Compound & Space group & Case & Functional & Average volume per atom [Å^3/atom] & expt. \\
\hline
Mg1 S1 & #186 & (0001) biaxial strain, ε = +3% & PET-MAD-S 1.6 (machine-learned potential) & 23.5 & unstrained Mg1 S1 (Fm-3m): volume 17.61 Å³/atom (diffraction) \\
NiSc & Pm-3m & - & DFT (PBEsol) & 15.2 & volume 15.94 Å³/atom (diffraction) \\
Hf1 S3 Te1 W1 & #156 & at 2 GPa & r2SCAN+D3(BJ) & 20.8 & - \\
MgCdSe2 & P3m1 & - & r2SCAN+D3(BJ) & 27.1 & - \\
Ag1 W3 & #65 & at 4.5 GPa & CHGNet 0.3.0 (machine-learned potential) & 16.2 & - \\
rhombohedral LaAlO$_{3}$ & #167 & (11-20) biaxial strain, ε = +3% & DFT-LDA & 11.0 & unstrained LaAlO3 (R-3c): volume 11.05 Å³/atom (diffraction) \\
Ge4 Li9 & #194 & [0001] axis strained uniaxially by +2.4% & DFT (PBE) & 16.3 & unstrained Ge4 Li9 (Cmcm): volume 16.61 Å³/atom (diffraction) \\
palmierite-type Ba$_{3}$Nb$_{2}$O$_{8}$ & #166 & [1-100] axis strained uniaxially by +1.5% & MACE-MPA-0 (machine-learned potential) & 18.5 & unstrained Ba3Nb2O8 (R-3m): volume 17.29 Å³/atom (diffraction) \\
Al2 B2 Mo1 & #44 & - & DFT (PBEsol) & 12.4 & - \\
Bi1 Sb1 Se3 & #8 & - & PBE+D3(BJ) & 26.7 & - \\
Y2Pt8GaAl & Cmmm & - & DFT (PBEsol) & 17.3 & - \\
L12 NiAu$_{3}$ & #221 & - & r2SCAN meta-GGA & 15.8 & - \\
chalcopyrite MgSiN2 & I-42d & - & CHGNet 0.3.0 (machine-learned potential) & 10.8 & - \\
Mo4 Ta1 & #166 & - & DFT (PBEsol) & 16.2 & - \\
Co3 Fe1 & #221 & - & EAM (force field) & 11.3 & - \\
Ge5 Si1 & #44 & (001) biaxial strain, ε = +0.5% & optB88-vdW & 23.7 & - \\